First-principles data

Crystal & Symmetry & expt. & Method & Remark & Result \\
\hline
anhydrous carnotite (KUVO$_6$) & - & - & HSE06 & - & theoretical least direct gap 3.88 eV; theoretical band gap with spin-orbit coupling 3.61 eV; theoretical least direct gap with spin-orbit coupling 3.61 eV \\
Nb3Br8 & P-3m1 & Nb3Br8 (layer-dimerized low-temperature phase, R-3m): optical gap 0.37 eV (single crystal, FTIR transmission spectroscopy) & HSE06 & - & theoretical least direct gap 1.25 eV \\
Cs2Mg2BiSb & P4mm & - & HSE06 & - & theoretical least direct gap 1.33 eV; theoretical band gap with spin-orbit coupling 0.76 eV; theoretical least direct gap with spin-orbit coupling 0.87 eV \\
Li$_3$Ca$_2$NbO$_6$ & C2/m & - & HSE06 & - & theoretical least direct gap 5.59 eV; theoretical band gap with spin-orbit coupling 5.41 eV \\
La$_2$HgO$_2$S$_2$ & P4$_2$/nmc & - & HSE06 & - & theoretical least direct gap 2.64 eV; theoretical band gap with spin-orbit coupling 2.61 eV; theoretical least direct gap with spin-orbit coupling 2.61 eV \\
LiInGe2O6 & C2/c & - & HSE06 & - & theoretical least direct gap 4.65 eV; theoretical band gap with spin-orbit coupling 4.43 eV \\
cobalt tantalum niobium oxide CoTaNbO6 & No. 102 & - & HSE06 & - & theoretical least direct gap 3.50 eV; theoretical band gap with spin-orbit coupling 3.45 eV \\
RbDyCdBr$_6$ & P-31c & - & HSE06 & 4f levels left out & theoretical least direct gap 4.67 eV \\
ReP$_2$O$_7$ & P2$_1$ & - & HSE06 & - & theoretical least direct gap 3.45 eV \\
RbCu$_2$HfCl$_8$ & P-1 & - & HSE06 & - & theoretical least direct gap 1.08 eV; theoretical band gap with spin-orbit coupling 1.08 eV \\
Pb$_3$Cd$_3$(BO$_3$)$_4$ & P6$_3$/m & - & HSE06 & - & theoretical least direct gap 3.99 eV; theoretical band gap with spin-orbit coupling 3.74 eV; theoretical least direct gap with spin-orbit coupling 3.93 eV \\
Zn3GeF8 & Cm & - & HSE06 & - & theoretical least direct gap 6.15 eV; theoretical band gap with spin-orbit coupling 5.53 eV \\
K$_2$Mg$_3$H$_8$ & C2/m & - & r2SCAN & - & theoretical least direct gap 4.15 eV \\
Li$_4$InTcO$_6$ & C2 & - & HSE06 & - & theoretical least direct gap 1.58 eV \\
Cs$_2$NaRuCl$_6$ & P-3m1 & - & HSE06 & - & theoretical least direct gap 2.12 eV \\
C$_{16}$H$_{19}$NO$_2$S & P-1 & - & HSE06 & - & theoretical least direct gap 4.35 eV; theoretical band gap with spin-orbit coupling 4.34 eV \\
YScNpO$_6$ & P-31c & - & r2SCAN & - & theoretical least direct gap 2.14 eV; theoretical band gap with spin-orbit coupling 1.83 eV \\
Cs$_2$K$_2$NaReO$_6$ & C2/m & - & HSE06 & - & theoretical least direct gap 3.44 eV; theoretical band gap with spin-orbit coupling 3.41 eV; theoretical least direct gap with spin-orbit coupling 3.41 eV \\
GaTaO$_4$ (gallium tantalate) & Pna2$_1$ & GaTaO4 (P2/c): band gap 4.61 eV (powder, diffuse reflectance) & HSE06 & - & theoretical least direct gap 5.00 eV; theoretical band gap with spin-orbit coupling 4.85 eV; theoretical least direct gap with spin-orbit coupling 4.96 eV \\
Na$_3$CeSc$_2$S$_6$ & C2/m & - & HSE06 & - & theoretical least direct gap 2.59 eV \\
Cl2H2U & No. 166 & - & HSE06 & - & theoretical least direct gap 2.71 eV \\
Ba$_4$Zr$_3$O$_{10}$ & I4/mmm & - & GW (G₀W₀@r2SCAN) & - & theoretical least direct gap 5.45 eV; quasiparticle weight at valence top 0.76; quasiparticle weight at conduction bottom 0.82; theoretical band gap with spin-orbit coupling 5.22 eV; theoretical least direct gap with spin-orbit coupling 5.43 eV \\
Hg$_2$Mo$_2$O$_7$ & P2/c & - & HSE06 & - & theoretical least direct gap 3.36 eV; theoretical band gap with spin-orbit coupling 3.17 eV; theoretical least direct gap with spin-orbit coupling 3.36 eV \\
YInS$_3$ & Ama2 & - & HSE06 & - & theoretical least direct gap 3.03 eV; theoretical band gap with spin-orbit coupling 3.03 eV \\
C$_4$H$_{10}$Cl$_3$N$_2$O$_2$U & P-1 & - & HSE06 & - & theoretical least direct gap 3.09 eV \\
Ag$_3$PdBr$_7$ & Cm & - & r2SCAN+rVV10 & - & theoretical least direct gap 0.50 eV \\
CsH (cesium hydride) & Cmcm & CsH (Fm-3m): band gap 4.4 eV (at zero pressure) & HSE06 & - & theoretical least direct gap 3.55 eV; theoretical band gap with spin-orbit coupling 3.46 eV \\
BaSiF & R-3m & - & HSE06 & - & theoretical least direct gap 0.51 eV; theoretical band gap with spin-orbit coupling 0.39 eV; theoretical least direct gap with spin-orbit coupling 0.51 eV \\
NaNd$_2$CuS$_4$ & Cmcm & - & HSE06 & 4f levels left out & theoretical least direct gap 1.89 eV \\
Na3OsO5 & P3121 & - & HSE06 & - & theoretical least direct gap 1.99 eV \\
KAuI4 & P21/c & - & HSE06 & - & theoretical least direct gap 0.94 eV; theoretical band gap with spin-orbit coupling 0.81 eV; theoretical least direct gap with spin-orbit coupling 0.81 eV \\
Nd$_2$W$_2$O$_7$(TeO$_3$)$_2$ & P-1 & - & r2SCAN & 4f levels left out & theoretical least direct gap 3.75 eV; theoretical band gap with spin-orbit coupling 3.58 eV; theoretical least direct gap with spin-orbit coupling 3.69 eV \\